{"compound": "Sc4Ge3O12", "space_group": "P-1", "method": "DFT (r2SCAN)", "formation energy [eV/atom]": -2.84}
{"compound": "B-type gadolinia", "method": "DFT (r2SCAN)", "calculated band gap [eV]": 3.99, "lab value": "optical gap = 5.1 eV (roughly, at an unstated temperature, by electron energy-loss spectroscopy, on a thinned polycrystal)"}
{"compound": "chrysoberyl-type beryllium chromite", "system": "temperature: 300", "method": "Boltzmann equation in PBEsol", "mean width of the phonons, as a share of their frequency, at 300 K by the Boltzmann equation in PBEsol [%]": 0.52, "share of the lattice thermal conductivity that is tunnelling between modes at 300 K by the Boltzmann equation in PBEsol [%]": 1.03}
{"compound": "Au₂Ba₆Pd", "space_group": "Pnnm", "method": "DFT (r2SCAN)", "volume [Å³/atom]": 48.0}
{"compound": "O₄ScW", "space_group": "Cmmm", "method": "r2SCAN+U", "net magnetic moment [μB/atom]": 0.00}
{"compound": "Sc5Zr5Ga6", "space_group": "Amm2", "method": "r2SCAN, from the optical spectrum", "plasma energy of the free electrons [eV]": 1.51}
{"compound": "Cu₂ZnZr₃", "space_group": "Fd-3m", "method": "DFT (r2SCAN)", "formation energy [eV/atom]": -0.16}
{"compound": "orthorhombic potassium niobate", "system": "(031) face", "method": "r2SCAN+rVV10", "surface energy [J/m2]": 1.18}